DFT results

With PBEsol, we obtain for HfMoN4Nb2 (P2/m, No. 10) (under biaxial strain of +3% in the (001) plane) a lattice constant a of 5.188 Å, a lattice constant b of 3.013 Å, a lattice constant c of 5.695 Å, a density of 9.630 g/cm³, a mean distance to the nearest neighbour of 2.234 Å and a shortest distance from Nb to its first shell of neighbours of 2.234 Å.
Calculations on PdNi3Ge2Si2 (Pm) (-1% biaxial strain in the (001) plane) with PET-OMat-S (machine-learned potential) yield a volume of 13.5 Å³/atom.
Calculations on Ag2CrO18Ta6 (C2/m, No. 12) with PBE+U yield a net magnetic moment of 0.07 μB/atom.
With rev-vdW-DF2, we obtain for AsIRu (P-6m2, No. 187) a formation energy of 0.17 eV/atom.
With r2SCAN, we obtain for Br2Cs2F4Zr (P4/mmm, No. 123) a density of states at the Fermi level of 0.418 states/eV per atom.
Calculations on a 2D slab of iron monoselenide (+0.8% equibiaxial in-plane strain) with PBE (remark: doubtful; without LO-TO splitting) yield a highest zone-center phonon frequency of 321 cm-1.
Calculations on Ta2WMoC4 (Amm2) with r2SCAN yield a lattice constant a of 2.972 Å, a lattice constant b of 5.703 Å, a lattice constant c of 10.31 Å, a density of 13.10 g/cm³, a mean distance to the nearest neighbour of 2.198 Å and a shortest distance from C to its first shell of neighbours of 2.184 Å.
Calculations on ordered W0.5Mo0.5O3 (P4mm, No. 99) ((001) plane strained biaxially by +1.5%, remaining dimensions unchanged) with HSE06@PBE yield a theoretical band gap of 1.74 eV.
Calculations on Mg4SSe3 (P-6m2) with PBEsol yield a theoretical smallest direct gap of 2.174 eV.
Calculations on tantalum dioxide fluoride (P42/mmc, No. 131) (at 4.5 GPa) with WC yield a theoretical band gap of 2.02 eV. Experimentally, TaO2F (perovskite-type with empty A site, Pm-3m) at ambient pressure has a band gap of 4.1 eV (powder, diffuse reflectance).
Calculations on vanadium diboride (P63/mmc, No. 194) with PW91 yield a density of states within about 0.4 eV of the Fermi level of 0.240 states/eV per atom.
With PBE+D3, we obtain for Bi2In3Sb (Pmm2, No. 25) (under biaxial strain of +2% in the (001) plane) a mean in-plane stress, positive in tension of 1.156 GPa.